{"compound": "InGaNAs", "space_group": "P3m1, no. 156", "system": "under +2.4% of biaxial strain in the (0001) plane (on the ordered crystal's own axes)", "method": "GGA-PBEsol", "density of states within about 0.4 eV of the Fermi level [states/eV per atom]": 0.279}
{"compound": "rutile VO2 (100) surface", "system": "6.8 Å film", "method": "GGA-PBEsol", "net magnetic moment [μB per atom]": 0.33}
{"compound": "ScCu2InO4", "space_group": "P-3m1", "system": "neutral In vacancy, 32-atom cell, from the pure elements", "method": "GGA-PBE", "remark": "doubtful: it includes the strain energy of another functional's geometry", "formation energy [eV]": 5.58}
{"compound": "MnP-type NiSi", "space_group": "Pnma", "system": "(001) surface, 11.2 Å film", "method": "optB88-vdW", "work function [eV]": 4.52, "experiment": "NiSi (Pnma): work function = 4.84 eV"}
{"compound": "zirconium titanium vanadium nitride ZrTiVN3", "space_group": "P3m1, no. 156", "system": "neutral missing nitrogen atom (next to 3 Ti and 3 V), 24-atom cell", "method": "GGA-PBE", "density of states within about 0.4 eV of the Fermi level [states/eV per atom]": 0.488, "net spin moment of the cell [μB]": 0.058}
{"compound": "MoSi2C3", "space_group": "P3m1", "system": "Al substituting for Si (site 2 of 4), 1 in 16", "method": "GGA-PBE", "density of states within about 0.4 eV of the Fermi level [states/eV per atom]": 0.285}
{"compound": "Nb4CN2 (100) surface", "space_group": "I4/mmm, no. 139", "system": "11.1 Å film", "method": "r2SCAN meta-GGA", "density of states within about 0.2 eV of the Fermi level [states/eV per atom]": 0.481}
{"compound": "Ti-Nb-Al compound TiNbAl4", "space_group": "Amm2, no. 38", "system": "(010)-oriented surface, 7.8 Å film", "method": "revPBE", "density of states within about 0.2 eV of the Fermi level [states/eV per atom]": 0.664}
{"compound": "niobium titanium oxide NbTiO4", "space_group": "I-4m2, no. 119", "system": "(100)-oriented surface, 5.9 Å film", "method": "r2SCAN meta-GGA", "net magnetic moment [μB per atom]": 0.04}
{"compound": "corundum-type In2O3", "space_group": "R-3c", "system": "Sn substituting for In, 1 in 12", "method": "GGA-PBEsol", "substitution energy [eV]": 0.24}
{"compound": "Ir2PtNiSi4", "space_group": "Pm", "method": "r2SCAN meta-GGA", "density of states within about 0.4 eV of the Fermi level [states/eV per atom]": 0.221}
{"compound": "In2GaTe2Se (11-20) surface", "space_group": "P3m1, no. 156", "system": "6.3 Å film", "method": "r2SCAN meta-GGA", "surface energy [J/m²]": 0.29}
{"compound": "zirconium titanium nitride ZrTi4N5", "space_group": "I4/m, no. 87", "system": "(001)-oriented surface, 8.6 Å film", "method": "GGA-PBEsol", "surface energy [J/m²]": 1.48}
{"compound": "Nb2S3Te", "space_group": "Pmn21", "method": "PET-OMat-S (machine-learned potential)", "remark": "doubtful: it includes the strain energy of another functional's geometry", "formation energy [eV per atom]": -0.86}
{"compound": "Ni-In compound Ni2In3", "space_group": "P-3m1, no. 164", "system": "(0001)-oriented surface, 21.5 Å film", "method": "r²SCAN+SOC", "work function [eV]": 4.27}
{"compound": "Si2CGe", "space_group": "P3m1, no. 156", "system": "neutral missing germanium atom (site 2 of 2), 32-atom cell, from the pure elements", "method": "BLYP", "remark": "doubtful: it includes the strain energy of another functional's geometry", "formation energy [eV]": -3.14}
{"compound": "Ag-In compound AgIn", "space_group": "P3m1, no. 156", "method": "PET-MAD-S 1.6 (machine-learned potential)", "volume [Å³ per atom]": 21.2}
{"compound": "Ni-Fe compound Ni3Fe", "space_group": "Pmmn, no. 59", "system": "(100)-oriented surface, 6.0 Å film", "method": "PW91", "density of states within about 0.2 eV of the Fermi level [states/eV per atom]": 1.146, "spin polarisation near the Fermi level [%]": -70.94, "largest spin moment on one atom [μB]": 2.917}
{"compound": "As3P", "space_group": "Cm, no. 8", "method": "rSCAN", "remark": "doubtful: it includes the strain energy of another functional's geometry", "formation energy [eV per atom]": 0.06}
{"compound": "ST12 Ge", "system": "neutral interstitial fluorine, 24-atom cell, from the pure elements", "method": "GGA-PBEsol", "formation energy [eV]": -1.98}
{"compound": "Ga4AlP2As3", "space_group": "I-4m2", "system": "(100) surface, 7.9 Å film", "method": "r2SCAN meta-GGA", "electron affinity [eV]": 4.03}
{"compound": "Pd4Sb4Te3Se", "space_group": "R3, no. 146", "method": "GGA-PBE", "density of states within about 0.4 eV of the Fermi level [states/eV per atom]": 0.434}
{"compound": "Cu4SO", "space_group": "P-43m", "method": "r2SCAN meta-GGA", "volume [Å³ per atom]": 15.8}
{"compound": "epsilon-Ti2N", "space_group": "P42/mnm", "method": "PBE+U", "density of states within about 0.4 eV of the Fermi level [states/eV per atom]": 0.468}
{"compound": "KNaTaNbO6", "space_group": "Pmmm, no. 47", "system": "tin at the niobium position, 1 in 4", "method": "GGA-PBEsol", "substitution energy [eV]": 5.71}
{"compound": "ZrSeTe", "space_group": "R3m, no. 160", "system": "freestanding sheet, 3 layers", "method": "PBE+D3(BJ)", "remark": "doubtful", "ionization potential [eV]": 5.47}
{"compound": "rock-salt MgS", "method": "PET-OMat-S (machine-learned potential)", "volume [Å³ per atom]": 17.8, "experiment": "volume = 17.61 Å³/atom (diffraction)"}
{"compound": "B2 FeCo", "space_group": "Pm-3m", "system": "(110) surface, 8.0 Å film", "method": "GGA-PBE", "mean distance to the nearest neighbour [Å]": 2.418, "distance between the film's outermost nuclei [Å]": 6.097, "shortest distance between two atoms [Å]": 2.367}
{"compound": "Pd2CdHg3Al2", "space_group": "Pm", "method": "r2SCAN meta-GGA", "remark": "doubtful: it includes the strain energy of another functional's geometry", "energy of mixing from PdCd2Al and PdHg2Al in the Pm structure [meV/atom]": -12.24}
{"compound": "In6N5P", "space_group": "P3m1, no. 156", "method": "PET-OMat-S (machine-learned potential)", "elastic constant C44 [GPa]": 37.01}
{"compound": "HT-clinoenstatite MgSiO3 (001) surface", "system": "7.4 Å film", "method": "GGA-PBE", "mean distance to the nearest neighbour [Å]": 1.696, "distance between the film's outermost nuclei [Å]": 6.175, "shortest distance between two atoms [Å]": 1.543}
{"compound": "hafnium tantalum niobium carbide Hf2TaNbC4", "space_group": "C2/m, no. 12", "system": "(010)-oriented surface, 6.4 Å film", "method": "GGA-PBE", "work function [eV]": 3.70}